First-principles data

formula & space group & case & experiment & functional & remark & result \\
\hline
Mg2SSe & R-3m & at 10 GPa & - & r2SCAN meta-GGA & - & volume 17.0 Å³ per atom \\
tetragonal K4OBrI & I4mm, #107 & - & - & r2SCAN meta-GGA & - & energy of formation -1.64 eV per atom \\
monoclinic GaAlP2 & P2_1/m, #11 & - & - & DFT-LDA & - & energy of formation -0.31 eV per atom \\
NbPt & Pmma & +1.6% uniaxial strain along [001] & - & DFT (PBEsol) & - & volume 16.0 Å³ per atom \\
tetragonal MgY2Ag & P4/mmm, #123 & - & - & vdW-DF3-opt1 & - & calculated band gap 0.00 eV \\
rhombohedral CdZn4O5 & R3m, #160 & +1% biaxial strain in the (0001) plane & - & r2SCAN meta-GGA & - & energy relative to the unstrained cell 1.608 meV/atom; mean in-plane stress, positive in tension 2.033 GPa \\
tetragonal MgAlIn2 & I-4m2, #119 & +3% biaxial strain in the (001) plane & - & DFT (PBEsol) & without LO-TO splitting & top optical phonon 203 cm⁻¹ \\
triclinic AsOF & P-1, #2 & - & - & rVV10 & - & lowest optical phonon at the zone centre (negative if imaginary) 90.41 cm⁻¹ \\
HfTiSi & P4/nmm & +2.4% uniaxial strain along [110] & - & HISS & - & volume 17.3 Å³ per atom \\
CdSnS3 & Pnma & - & - & r2SCAN meta-GGA & doubtful: the gap is so narrow that the bands may be inverted & mean electron mass 0.08 electron masses \\
gamma-Mg2GeO4 & - & - & highest zone-centre phonon 777 cm⁻¹ (powder, Raman) & DFT (PBEsol) & without LO-TO splitting & top optical phonon 745 cm⁻¹ \\
Zn5STe4 & I-4m2 & - & - & r2SCAN meta-GGA & - & hole mass (harmonic mean over directions) 0.257 m_e \\
orthorhombic Sn3Si7 & Imm2, #44 & - & - & OFR2 & - & density of states within about 0.2 eV of the Fermi level 0.085 states/eV per atom \\
trigonal NaInW2O8 & P-3m1, #164 & - & NaInW2O8 (P2/c): volume 12.27 Å³/atom (diffraction) & r2SCAN meta-GGA & - & volume 15.9 Å³ per atom \\
orthorhombic Ti3MoCN & Imm2, #44 & - & - & SOGGA & - & density of states within about 0.2 eV of the Fermi level 0.487 states/eV per atom \\
CaLaAgS3 & P21/m & - & - & r2SCAN meta-GGA & doubtful & hole mass (harmonic mean over directions) 1.103 m_e \\
cubic NbRuAs & F-43m, #216 & on the lattice of NbRuSb & - & revPBE0 & - & calculated band gap 1.79 eV \\
VCu5 & Cmmm & - & - & r2SCAN meta-GGA & not the ground state & volume 12.1 Å³ per atom \\
trigonal Ba3SrTa2Se9 & P-3m1, #164 & - & - & vdW-DF & - & energy of formation -1.49 eV per atom \\
CoPtSe4 & P2/m & +3% uniaxial strain along [010], other dimensions held & - & DFT (PBEsol) & - & density of states within about 0.2 eV of the Fermi level 0.342 states/eV per atom \\
tetragonal GaAs & P4/nmm, #129 & - & GaAs (F-43m): volume 22.59 Å³/atom (diffraction) & rev-vdW-DF2 & - & volume 21.3 Å³ per atom \\
Mg2SiGeSe6 & R3 & - & - & DFT (PBEsol) & - & transverse speed of sound in a polycrystal 2.361 km/s; elastic Debye temperature 282.5 K \\
Sr2Au2ZnSi5 & Amm2 & -0.5% uniaxial strain along [100] & - & DFT-LDA & - & density of states within about 0.2 eV of the Fermi level 0.357 states/eV per atom; energy relative to the unstrained cell 0.121 meV/atom; uniaxial stress, positive in tension -0.357 GPa \\
trigonal In3P2 & P-3m1, #164 & - & - & SOGGA11 & doubtful: the cell is unstable against strain in DFT & elastic constant C11 61.71 GPa; elastic constant C12 88.55 GPa; elastic constant C13 47.86 GPa; elastic constant C33 42.99 GPa; elastic constant C44 33.48 GPa \\
Hg3ZnSeS2Te & Cm & - & - & TPSSh & - & calculated band gap 0.42 eV \\
orthorhombic CsCuSe & Cmcm, #63 & - & - & WC & - & volume 39.7 Å³ per atom \\
SiSe2 & Fdd2 & on the lattice of GeSe2 & unstrained SiSe2 (phase not stated): band gap 2.4 eV & HSE06 hybrid DFT & - & calculated band gap 2.90 eV \\
rhombohedral Y2GaTe & R-3m, #166 & - & - & WC & - & volume 26.4 Å³ per atom \\
monoclinic AgAuSe2 & C2/m, #12 & - & - & DFT (PBEsol) & - & energy of formation -0.07 eV per atom \\
orthorhombic Ca3SiO & Imma, #74 & - & band gap 0.87 eV (powder, diffuse reflectance) & HSE06 hybrid DFT & - & calculated smallest direct gap 0.589 eV \\
monoclinic Ca2Nb2O7 & C2/m, #12 & - & Ca2Nb2O7 (phase not stated): density 4.39 g/cm³ & r2SCAN meta-GGA & - & lattice constant a 6.792 Å; lattice constant b 9.644 Å; lattice constant c 5.472 Å; density 3.568 g/cm³; mean distance to the nearest neighbour 1.937 Å; β of the conventional cell 101.0 ° \\
tetragonal Hf2ZnNi3Al2 & P-4m2, #115 & - & - & r²SCAN-L & - & density of states within about 0.2 eV of the Fermi level 0.475 states/eV per atom \\